Cu<sub>2</sub>PtCo<sub>3</sub>(0001) (P-3m1) (slab: large) was studied in r2SCAN meta-GGA, where its r²SCAN ΔE<sub>ads</sub>(C) equals 3.48 eV, its adsorption energy of CH<sub>3</sub> calculated with the r²SCAN functional equals 0.64 eV and its r2SCAN adsorption energy of C relative to that of CH<sub>3</sub> equals 2.85 eV.

Within HSE06 hybrid DFT, Mo<sub>6</sub>InLi<sub>11</sub>O<sub>24</sub> (P1) is found to have a V/N of 14 Å³ per atom.

Pb<sub>4</sub>InLaNaK (P4/mmm) was studied in r2SCAN meta-GGA, where its total magnetic moment per atom equals 0.0 μB/atom.

HfGe<sub>2</sub> (Fddd) was studied in r2SCAN meta-GGA, where its V/N equals 18 Å³ per atom. In the lab, HfGe2 (Cmcm) shows a volume of 18.03 Å³/atom (diffraction).

Within r²SCAN+rVV10, AlCd<sub>2</sub>LiTe<sub>4</sub> (Pmn2<sub>1</sub>) is found to have a V/N of 32 Å³ per atom.

Within r²SCAN+rVV10, InAgSe<sub>2</sub> (R-3m) is found to have a V/N of 22 Å³ per atom. Measurements on InAgSe2 (I-42d) find a volume of 27.27 Å³/atom (diffraction).

Within GGA-PBEsol, the (111) surface of Zr6CuAu2 (Fmmm) is found to have a surface energy σ of 1.9 J/m^2.

Rh<sub>2</sub>ZrY(0 1 3) (Amm2) was studied in r2SCAN meta-GGA, where its surface energy σ equals 1.5 J/m^2.